Simulation summary

## NiCo3Fe3 in I4mm
EAM (force field) results
lowest zone-center optical phonon frequency (negative if imaginary): 89.22 cm-1

## VAs in I4_1md
HSE results
calculated energy gap: 0.00 eV
measured: VAs (Pnma): band gap = 0 eV (metallic, no gap)

## Bi2Sb4O8BrCl in I4/mmm
SevenNet-l3i5 (machine-learned potential) results
bulk modulus: 54 GPa

## CuAu3Sc4 in P4/mmm
MS2 results
electronic density of states near the Fermi level (within about 0.2 eV): 0.638 states/eV per atom

## zinc-blende MnTe, -0.75% isotropic strain within the (111) plane
LDA results
average volume per atom: 27.8 A^3/atom
measured: unstrained MnTe (P63/mmc): volume = 25.25 Å³/atom (diffraction)

## Hf2N2O in C2/m, -2% isotropic strain within the (001) plane
GGA-PBEsol results
average volume per atom: 11.3 A^3/atom

## MnFe4Pt3Pd4 in Pmmm
HSE results
remark: not the ground state
total magnetic moment per atom: 1.72 μB per atom

## Fe3InCd2 in P4/mmm
LDA results
bulk modulus: 134 GPa

## URh2Si2 in Fmmm, +2.25% biaxial strain in the (110) plane
TM results
total magnetic moment per atom: 0.00 μB per atom

## Hg5MgS6 in R32
HSE results
calculated energy gap: 1.02 eV

## Re7V in P4/mmm, lattice fixed to that of VW7
vdW-DF-cx results
electronic density of states near the Fermi level (within about 0.2 eV): 1.003 states/eV per atom

## PdK2H3Cl in Amm2
LDA results
remark: doubtful
directionally averaged hole effective mass (harmonic mean): 0.711 m₀

## Zn5CoSc6 in Immm
LDA results
calculated energy gap: 0.00 eV

## PtFe in Amm2
PET-OMat-S (machine-learned potential) results
formation energy from the elements: -0.15 eV per atom
measured: PtFe (P4/mmm): formation enthalpy = -45.9 kJ/mol, or -0.238 eV per atom (give or take 0.02)

## Cd3S2Se in P-4m2
Stillinger-Weber (force field) results
average volume per atom: 25.8 A^3/atom

## CuBa3 in Cmmm
r²SCAN results
average volume per atom: 54.3 A^3/atom

## Y2LaCaTe4 in Cmmm
GGA-PBEsol results
average volume per atom: 29.7 A^3/atom

## Au3CuNi2Pt6Ir4 in P1
GGA-PBEsol results
average volume per atom: 14.4 A^3/atom

## RuSrO3 in P6_3mc, at p = 10 GPa
PBEsol+DMFT results
largest paramagnetic-state d-shell local moment at long times: 0.646 μ_B
instantaneous d-shell moment (maximum over sites): 1.615 μ_B
quasiparticle mass enhancement 1/Z: 1.753

## Ti2NbO6 in P-31m
r²SCAN results
formation energy from the elements: -3.15 eV per atom

## Sn4CdMgO6 in Pm, -2% isotropic strain within the (001) plane
rev-vdW-DF2 results
average volume per atom: 17.8 A^3/atom

## AsSb in P6_3/mmc
r2SCAN+rVV10 results
electronic density of states near the Fermi level (within about 0.2 eV): 0.438 states/eV per atom
average Fermi velocity: 9.709 10⁵ m/s
energy relative to the C2/m phase: 150.8 meV/atom

## Na3AlF6 in I4/mmm
LDA results
calculated minimum direct energy gap: 4.998 eV

## CdNi3 in I4/mmm
GGA-PBEsol results
total magnetic moment per atom: 0.22 μB per atom